aluminium arsenide, (110) facet, 16.1 Å thick film; HSE06@PBE; ionization energy 5.73 eV [observed: AlAs (F-43m): ionisation energy 6 eV]
4H-carborundum, (101̄0) facet, H-terminated 8.0 Å slab; HSE06@PBE; ionization energy 5.62 eV
SnGeS2Se2, sheet; r2SCAN; ionization energy 6.23 eV
red copper oxide [Pn3̄m], (111) facet, 12.2 Å thick film; PBEsol+U; ionization energy 5.22 eV [observed: ionisation energy 5.78 eV ((111) face, 90 K, 6 eV laser photoemission)]
cotunnite-type CaH2 [Pnma], (100) surface, 14.8 Å film; HSE06@PBE; ionization energy 5.91 eV
O1-nickel(IV) oxide, two-dimensional structure, 1 layer thick; LDA; ionization energy 8.65 eV
GaSc₂N₃ [P3̄m1], (101̄0) facet, 5.4 Å thick film; PBE; ionization energy 5.21 eV
hexagonal cadmium(II) telluride, (101̄0) facet, 16.2 Å thick film; AM05; ionization energy 5.29 eV [observed: CdTe (F-43m): ionisation energy 5.7 eV]
ZnSrNF [P4/nmm], (100) facet, 7.3 Å thick film; AM05; ionization energy 4.25 eV
Mg₂CaSb₂ [P3̄m1], (101̄1) facet, 14.2 Å thick film; r2SCAN; ionization energy 5.15 eV
Pb₃S₂Se [Immm], (001) facet, 12.7 Å thick film; LDA; ionization energy 4.54 eV
wurtzite GaN [P63mc], (10-10) surface, 11.2 Å film; PBE+D4; ionization energy 5.64 eV [observed: GaN (P63mc): ionisation energy 7.5 eV (p-type; sum of electron affinity and band gap)]